rhombohedral Ru2CoNi2Al3 (space group R3m) / HSE06 / calculated band gap: 0.00 eV
Rb2LiTiCl6 (space group P-3m1), (10-10) surface, 6.0 Å film / HSE06 (remark: doubtful: the cells may differ in a second way, such as a distortion that only some of them made, so their differences needn't come from the stated change) / calculated band gap: 2.69 eV
tetragonal UWN4 (space group P4/mmm) / HISS / calculated band gap: 0.00 eV
LuScO3 (space group Pnma), (100) surface, 8.4 Å film / PBEsol / calculated band gap: 3.12 eV
cubic Sr2NH (space group Fd-3m) / HSE06 / calculated band gap: 2.54 eV
tetragonal LiYF4(001) surface (space group I4_1/a), film thickness 10.7 Å / optB88-vdW / calculated band gap: 7.04 eV; vs lab value: bulk LiYF4 (scheelite, I41/a): band gap = 10.0 eV
Rb2AgRhCl6, thin (10-10)-oriented layer, with a thickness of about 12 Å, orientation given in the ordered crystal's own axes / HISS / calculated band gap: 3.69 eV
RbGaSbH (space group P3m1) / HISS / calculated band gap: 1.65 eV
cubic ScZrNi2(110) surface (space group Fm-3m), film thickness 4.5 Å / PBEsol / calculated band gap: 0.00 eV
Ba3PbCa4Te8 (space group I4/mmm) / B3PW91 / calculated band gap: 2.89 eV
trigonal Li2PdI6 (space group P-31m), ultrathin sheet, 2 layers thick / SCAN / calculated band gap: 1.01 eV
tetragonal ScTiCo2(110) surface (space group P4/mmm), film thickness 8.4 Å / rMS-RPBEl (remark: doubtful) / calculated band gap: 0.00 eV
monoclinic RbTlS(110) surface (space group C2/m), film thickness 4.2 Å / HSE06 / calculated band gap: 2.45 eV
VNiGe (space group Pnma), (110) surface, 4.6 Å film / HSE06 / calculated band gap: 0.00 eV
ZnO (space group Pnma), (100) surface, 19.8 Å film / HSE06 / calculated band gap: 2.54 eV; vs lab value: bulk ZnO (hexagonal, P63mc): band gap = 3.35 eV
triclinic Zn8InGa3Mg4 (space group P-1) / HSE06 / calculated band gap: 0.00 eV
In4Sn4Bi3Sb (space group P-43m) / PBEsol / calculated band gap: 0.00 eV
ZrZn2Sb (space group I-4m2) / r2SCAN / calculated band gap: 0.00 eV
monoclinic SrTiO3(010) surface (space group P2_1/m), film thickness 7.7 Å / HSE06 / calculated band gap: 5.15 eV; vs lab value: bulk SrTiO3 (Pm-3m): band gap = 3.2 eV (powder, photoelectrochemical photocurrent spectrum)
FePdNi4 (space group C2/m), (100) surface, 7.5 Å film / HSE06 / calculated band gap: 0.00 eV
triclinic HfZrSi4 (space group P-1) / rSCAN / calculated band gap: 0.00 eV
monoclinic TaP (space group P2_1/m) / r2SCAN / calculated band gap: 0.00 eV; vs lab value: TaP (I41md): band gap = 0 eV (metallic, no gap)
SrAu3Sn3 (space group Pmmn), (010) surface, 11.2 Å film / PBEsol / calculated band gap: 0.00 eV
Sn2HgBi2 (space group P-1), (001) surface, 5.7 Å film / HSE12 / calculated band gap: 0.00 eV